* tungsten molybdenum oxide WMoO6 [Pmm2, no. 25]: PET-MAD-S 1.6 (machine-learned potential) atomic volume 14.1 Å³ per atom
* WMoSe3S [P3m1, no. 156]: PBE+D3(BJ) atomic volume 19.1 Å³ per atom
* PdCd3 intermetallic [Pm-3m, no. 221]: PET-MAD-S 1.6 (machine-learned potential) atomic volume 18.6 Å³ per atom
* CoAgAl2 intermetallic [P4/mmm, no. 123]: GGA-PBEsol atomic volume 13.6 Å³ per atom
* GeGa2Te4 [R3m, no. 160]: rVV10 atomic volume 28.5 Å³ per atom
* γ''-iron mononitride: revPBE (remark: doubtful) atomic volume 9.7 Å³ per atom [measured: volume 9.99 Å³/atom (diffraction)]
* Cd2TiSnO6 [R3]: GGA-PBEsol atomic volume 12.4 Å³ per atom
* PbCd5SeS4Te [Cm]: PET-OMat-S+D3(BJ) (machine-learned potential) atomic volume 28.0 Å³ per atom
* AlInN2 [Cm]: PET-OMat-S (machine-learned potential) atomic volume 13.1 Å³ per atom
* ScInGe2Sb2Te8 [R3m, no. 160]: DFT-LDA atomic volume 28.7 Å³ per atom
* SnGe2SSe2 [P3m1, no. 156]: PET-OMAD-S (machine-learned potential) atomic volume 22.5 Å³ per atom
* tantalum niobium carbide TaNbC2 [C2/m, no. 12]: GGA-PBEsol atomic volume 11.0 Å³ per atom
* K2AlF5 (dipotassium pentafluoroaluminate) [P4/mmm, no. 123]: GGA-PBEsol atomic volume 16.1 Å³ per atom [measured: volume 16.45 Å³/atom (diffraction)]
* hafnium tin oxide HfSn3O8 [P-42m, no. 111]: vdW-DF atomic volume 12.4 Å³ per atom
* Zn3S2Te [R3, no. 146]: SevenNet-0 (machine-learned potential) atomic volume 23.2 Å³ per atom
* SnSiO4 [C2, no. 5]: SevenNet-l3i5+D3(BJ) (machine-learned potential) atomic volume 17.4 Å³ per atom
* ZnGa2S4 (zinc gallium sulfide) [I-42m, no. 121]: MACE-MPA-0 (machine-learned potential) atomic volume 21.7 Å³ per atom
* In2AlGaP3As [Pm, no. 6]: GGA-PBE atomic volume 24.3 Å³ per atom
* Sn2In2Se5 [Cm]: GGA-PBEsol atomic volume 26.1 Å³ per atom
* SnSiGe4C6 [Cm]: GFN1-xTB (tight binding) atomic volume 12.3 Å³ per atom
* Y2Hf2ZrTi3 intermetallic [Fmm2, no. 42]: GGA-PBE atomic volume 22.9 Å³ per atom
* tantalum titanium niobium oxide TaTiNb2O8 [Pmmm, no. 47]: GGA-PBEsol (remark: doubtful) atomic volume 11.4 Å³ per atom
* Ta3CN2 [Amm2, no. 38]: r²SCAN atomic volume 11.7 Å³ per atom
* HfTa3Se8 [Pmmm]: GGA-PBEsol atomic volume 23.3 Å³ per atom
* spinel magnesium indate: MACE-MPA-0+D3(BJ) (machine-learned potential) atomic volume 12.9 Å³ per atom
* GeSiP2 [Cm, no. 8]: MACE-MPA-0+D3(BJ) (machine-learned potential) atomic volume 20.0 Å³ per atom
* PtPdGeSi [Pmn21, no. 31]: MACE-MPA-0 (machine-learned potential) atomic volume 15.8 Å³ per atom
* Pb3Sn2GeP6 [P31m]: r2SCAN+D3(BJ) atomic volume 29.3 Å³ per atom
* In2Te5 (diindium pentatelluride) [I4/m, no. 87]: GGA-PBEsol atomic volume 32.9 Å³ per atom [measured: In2Te5 (C2/c): volume 35.19 Å³/atom (diffraction)]
* Nb4As3N [C2, no. 5]: GGA-PBE atomic volume 16.2 Å³ per atom
* Nb3BC [Pmc21, no. 26]: PET-OMAD-S (machine-learned potential) atomic volume 12.0 Å³ per atom
* HfZrSi2O8 [I-4m2, no. 119]: GGA-PBEsol atomic volume 10.9 Å³ per atom